DFT results

ordered Si0.5Sn0.5 (#166)
functional: DFT-PBEsol
cell volume per atom: 26.6 Å³/atom

ordered CaAuP0.5Sb0.5 (#156)
functional: DFT-HSE06
elastic stiffness constant C33: 68.53 GPa
elastic stiffness constant C44: 24.27 GPa
isotropic Poisson ratio (VRH): 0.281
longitudinal acoustic velocity (polycrystalline average): 3.695 km s⁻¹
polycrystalline transverse sound velocity: 2.039 km s⁻¹
Debye temperature from elastic wave velocities: 236.6 K

AsMgPd2 (#225)
functional: DFT (LDA)
near-Fermi-level density of states (DOS, window half-width ≈ 0.2 eV): 0.378 states/eV per atom
average electron speed at the Fermi level: 5.851 10⁵ m/s
polycrystalline shear modulus in the Voigt-Reuss-Hill approximation: 30.27 GPa
E_Hill: 84.71 GPa
elastic stiffness constant C11: 157.9 GPa
elastic stiffness constant C12: 130.8 GPa

BSe (#166), +1.6% biaxial strain in the (0001) plane
functional: rev-vdW-DF2
cell volume per atom: 16.7 Å³/atom

La2O6SnSr (#146)
functional: HSEsol+SOC
lowest optical-branch frequency at the BZ center (negative for an imaginary mode): 113.5 cm^-1

HfSbZr (#15)
functional: DFT-r2SCAN
density: 9.719 g/cm³
mean nearest-neighbor separation: 2.916 Å
lattice parameter a: 5.840 Å
unit cell dimension b: 15.69 Å
c-axis length: 5.842 Å
cell angle beta (conventional cell): 90.60 degrees

As2Cu2Y (#164)
functional: DFT-PBEsol
lowest optical-branch frequency at the BZ center (negative for an imaginary mode): 66.93 cm^-1

RbF2 (I4/mmm), on the lattice of CsF2
functional: DFT-PBEsol
theoretical energy gap: 0.00 eV

L10 NiPd
functional: DFT-r2SCAN
lowest optical-branch frequency at the BZ center (negative for an imaginary mode): 178.6 cm^-1

ordered Mg0.5Zn0.5Se0.5Te0.5 (#9)
functional: r2SCAN+D3(BJ)+SOC
formation energy per atom: -0.93 eV atom⁻¹

Sc2ZnZr (#123)
functional: DFT (LDA)
near-Fermi-level density of states (DOS, window half-width ≈ 0.2 eV): 1.136 states/eV per atom
average electron speed at the Fermi level: 2.165 10⁵ m/s

CdPbP2 (I-42d)
functional: LAK
remark: doubtful: the gap is so narrow that the bands may be crossed or inverted
theoretical minimum vertical band gap: 0.028 eV

Ca2N2S (#15)
functional: DFT-HSE06
formation energy per atom: -1.09 eV atom⁻¹

Ga2Se2Te (#109), +1% uniaxial strain along [001]
functional: PET-OMat-S (machine-learned potential)
cell volume per atom: 30.5 Å³/atom
observed: unstrained Ga2Se2Te (I41md): volume = 28.26 Å³/atom (diffraction)

chalcopyrite CdGeP2 (I-42d)
functional: DFT (LDA)
theoretical energy gap: 0.82 eV
observed: band gap = 1.8 eV

corundum-type In2O3 (R-3c), +1.5% biaxial strain in the (11-20) plane
functional: DFT-PBEsol
remark: without LO-TO splitting
ω_max(Γ): 576 cm^-1
observed: unstrained In2O3 (R-3c): highest zone-centre phonon = 590.3 cm⁻¹ (powder, room-temperature Raman scattering)

C7PbSi6 (#160)
functional: DFT-PBEsol
polycrystalline shear modulus in the Voigt-Reuss-Hill approximation: 149.3 GPa
E_Hill: 357.4 GPa
elastic stiffness constant C11: 419.2 GPa
elastic stiffness constant C12: 102.3 GPa
elastic stiffness constant C13: 60.43 GPa
elastic stiffness constant C33: 484.6 GPa

AuPdZr4 (#123)
functional: DFT-PBEsol
product of resistivity and electron mean free path in the ab plane: 14.87 10⁻¹⁶ Ω m²
ρ_0λ along c: 26.41 10⁻¹⁶ Ω m²
isotropic Poisson ratio (VRH): 0.336
longitudinal acoustic velocity (polycrystalline average): 4.636 km s⁻¹
polycrystalline transverse sound velocity: 2.304 km s⁻¹
Debye temperature from elastic wave velocities: 283.8 K

layered hexagonal MgMoN2, +2.4% biaxial strain in the (11-20) plane, other dimensions held
functional: rMGGAC
theoretical minimum vertical band gap: 1.729 eV

Ge2SSeSnTe (#8)
functional: MACE-MPA-0 (machine-learned potential)
formation energy per atom: -0.24 eV atom⁻¹

ordered In0.25Ga0.75As (#25), -1% biaxial strain in the (010) plane
functional: vdW-DF3-opt2
theoretical energy gap: 0.00 eV
observed: In0.25Ga0.75As (alloy, F-43m): band gap = 1.18 eV (film, strained on GaAs, optical measurement)

CdGa4Sb4Se (#160)
functional: DFT-PBEsol
polycrystalline shear modulus in the Voigt-Reuss-Hill approximation: 27.55 GPa
E_Hill: 70.05 GPa
elastic stiffness constant C11: 92.73 GPa
elastic stiffness constant C12: 32.09 GPa
elastic stiffness constant C13: 27.29 GPa
elastic stiffness constant C33: 101.1 GPa

ordered Ge0.75Si0.25O2 (#148)
functional: DFT-r2SCAN
remark: without LO-TO splitting
ω_max(Γ): 764 cm^-1

Al3Rh (#194)
functional: DFT-PBEsol
formation energy per atom: -0.64 eV atom⁻¹